Cr5B4 [P6/mmm] | r²SCAN | maximum atomic magnetic moment μ_max 1.71 μB | saturation magnetisation μ_0M_s 0.29 T | magnitude of the spin polarisation of the Fermi-level density of states 5 % | energy of the lowest non-ferromagnetic order relative to the ferromagnetic state 54 meV per magnetic atom
RuBiO4 [Pna21] | r2SCAN+rVV10 | maximum atomic magnetic moment μ_max 1.34 μB | saturation magnetisation μ_0M_s 0.00 T | energy of the lowest non-ferromagnetic order relative to the ferromagnetic state -181 meV per magnetic atom
TiCoLa2S5 [Pnma] | r2SCAN+rVV10 | maximum atomic magnetic moment μ_max 1.78 μB | saturation magnetisation μ_0M_s 0.00 T
rutile RuO2 | r²SCAN | maximum atomic magnetic moment μ_max 0.75 μB | saturation magnetisation μ_0M_s 0.00 T | magnitude of the spin polarisation of the Fermi-level density of states 0.00 % | energy of the lowest non-ferromagnetic order relative to the ferromagnetic state -30 meV per magnetic atom
Mn2N3 [P-3m1] | r²SCAN | maximum atomic magnetic moment μ_max 1.33 μB | saturation magnetisation μ_0M_s 0.00 T | magnitude of the spin polarisation of the Fermi-level density of states 0.00 % | energy of the lowest non-ferromagnetic order relative to the ferromagnetic state -84 meV per magnetic atom
Hf6O14 [P-1] | r2SCAN+rVV10 | maximum atomic magnetic moment μ_max 0.57 μB | saturation magnetisation μ_0M_s 0.00 T | energy of the lowest non-ferromagnetic order relative to the ferromagnetic state -9.3 meV per magnetic atom
Cd4MnFe4Al6S20 [C2] | r²SCAN | maximum atomic magnetic moment μ_max 4.18 μB | saturation magnetisation μ_0M_s 0.07 T | energy of the lowest non-ferromagnetic order relative to the ferromagnetic state -388 meV per magnetic atom
2H-CoBaO3 [P63/mmc] | r2SCAN+U (remark: the magnetic order is undecided) | maximum atomic magnetic moment μ_max 0.97 μB | saturation magnetisation μ_0M_s 0.18 T | energy of the lowest non-ferromagnetic order relative to the ferromagnetic state 0.0 meV per magnetic atom; vs experiment: ordered moment 0.53 μB (hexagonal, chains of face-sharing CoO6 octahedra, for Co, neutron powder diffraction)